DFT results

anatase O2Ti, +3% biaxial strain in the (100) plane, other dimensions held by DFT (PBEsol) => electron effective mass m* 0.62 m0 [experiment: unstrained O2Ti (anatase, I41/amd): electron mass = 1 m_e (smallest effective mass, slightly oxygen-deficient)]
LaLuAl2O6 (I-42m), +2% biaxial strain in the (001) plane by r2SCAN meta-GGA => volume per atom 11 Å3/atom
Rb2PtC2 (P-3m1), on the lattice of Cs2PtC2 by r2SCAN meta-GGA (remark: without LO-TO splitting) => ω_max(Γ) 1792 cm^-1 [experiment: unstrained Rb2PtC2 (P-3m1): highest zone-centre phonon = 1833 cm⁻¹ (powder, Raman)]
CoRuSi4 (R-3m, rhombohedral), at 5 GPa by DFT (PBE) => volume per atom 14 Å3/atom
Al4NbTi3 (Pmmm, orthorhombic), on the lattice of NbTi3Si4 by DFT (PBE) => calculated VBM–CBM gap 0.0 eV
Se2Zr (P4_2/nmc, tetragonal) by PET-MAD-S 1.6 (machine-learned potential) => volume per atom 25 Å3/atom
Ge2N8PbSi3 (Pm, monoclinic) by DFT (PBEsol) (remark: without LO-TO splitting) => ω_max(Γ) 963 cm^-1
MgO4Zn3 (P3m1, trigonal), +2.4% biaxial strain in the (0001) plane by r2SCAN+D3(BJ)-ATM => ε(0) 8
B4CoFe2Ni (Pm, monoclinic) by DFT (PBEsol) => magnetic moment 0.1 μ_B/atom
CrN (I4/mmm), -1% biaxial strain in the (001) plane by DFT (PBEsol) => highest spin moment of any atom 2.079 μ_B, E_strained − E_unstrained 4.018 meV per atom, ⟨σ_∥⟩ (tension positive) -7.348 GPa [experiment: unstrained CrN (orthorhombic antiferromagnetic, Pnma): ordered moment = 2.36 μB (for Cr, neutron diffraction)]
MoN2Ti (P3m1, trigonal) by DFT (PBEsol) => volume per atom 10 Å3/atom
La2Zn17 (R-3m) by SevenNet-0 (machine-learned potential) => volume per atom 17 Å3/atom [experiment: volume = 16.89 Å³/atom (diffraction)]
CuSe (P4/nmm, tetragonal) by DFT-LDA => volume per atom 18 Å3/atom [experiment: CuSe (P63/mmc): volume = 19.31 Å³/atom (diffraction)]
Co2SiO4 (Fd-3m), at 12 GPa by DFT-LDA => N(E) within ~0.4 eV of E_F 0.541 states/eV per atom, degree of spin polarisation around E_F -97.61 %, highest spin moment of any atom 2.503 μ_B [experiment: Co2SiO4 (Pnma) at ambient pressure: ordered moment = 3.35 μB (single crystal, for Co, 2.5 K, Co2 (4c) site, neutron diffraction)]
Al2PSbZr4 (Pm, monoclinic), +1.5% biaxial strain in the (001) plane by MACE-MPA-0 (machine-learned potential) => volume per atom 20 Å3/atom
CuLiO (Cmcm, orthorhombic) by DFT (PBEsol) => calculated VBM–CBM gap 0.8 eV
BaSnHfTiO6 (F-43m) by r2SCAN meta-GGA => enthalpy of formation -3.0 eV per atom
gamma-MoC (P-6m2) by r2SCAN meta-GGA => N(E) within ~0.2 eV of E_F 0.197 states/eV per atom, ⟨v_F⟩ 5.799 10⁵ m/s
GeSi3 (P3m1, trigonal), +2.4% biaxial strain in the (0001) plane by Tersoff (force field) => softest optical mode frequency at q = 0 (negative if unstable) 138.3 cm^-1
B2GaN2P (P3m1, trigonal), at 5 GPa by HSE06@PBE => calculated VBM–CBM gap 1.3 eV
BaLi2O7Ta2 (I4/mmm, tetragonal), +0.75% uniaxial strain along [110] by vdW-DF-cx => hole effective mass (harmonic mean over directions) 1.401 m0
BiGeSb3Te7 (P3m1, trigonal) by HSE03 => calculated direct band gap 0.616 eV
Al3P2Sb (P3m1, trigonal), on the lattice of Ga3P2Sb by PET-OMat-S (machine-learned potential) => softest optical mode frequency at q = 0 (negative if unstable) 58.06 cm^-1
TaNbCo6 (P-6m2) by PET-OMat-S (machine-learned potential) => enthalpy of formation -0.2 eV per atom
La2Ag17 (R-3m), on the lattice of La2Zn17 by DFT (PBEsol) => N(E) within ~0.4 eV of E_F 0.432 states/eV per atom
Ru3Ta (Pm-3m, cubic) by r2SCAN meta-GGA => enthalpy of formation -0.2 eV per atom
InN3Sc2 (P-3m1, trigonal) by DFT (PBEsol) => calculated VBM–CBM gap 0.4 eV
Cu2Se2Tl (I4/mmm, tetragonal) by DFT (PBEsol) => N(E) within ~0.2 eV of E_F 0.450 states/eV per atom, isotropically averaged Drude plasma energy 3.327 eV, basal-plane Drude plasma energy ħω_p 3.728 eV, ħω_p,c 2.325 eV, direction-averaged ρλ 20.67 10⁻¹⁶ Ω m², product of resistivity and electron mean free path in the ab plane 16.25 10⁻¹⁶ Ω m²
Pb2HfRuO6 (P4/mmm) by SevenNet-0 (machine-learned potential) => softest optical mode frequency at q = 0 (negative if unstable) -124.8 cm^-1
rutile HfO2, at 6 GPa by WC => volume per atom 12 Å3/atom [experiment: HfO2 (P21/c) at ambient pressure: volume = 11.53 Å³/atom (diffraction)]
Mo2ReS8Ta (P2/m, monoclinic) by LDA (VWN) => calculated VBM–CBM gap 0.0 eV
VSnS4, sheet, -2% biaxial strain in its plane by DFT (PBEsol) => average nearest-neighbor distance ⟨d_NN⟩ 2.383 angstrom, separation of the outermost nuclei along the surface normal 2.933 angstrom, smallest first-neighbour distance of vanadium 2.343 angstrom, longest V bond length in the first coordination shell 2.368 angstrom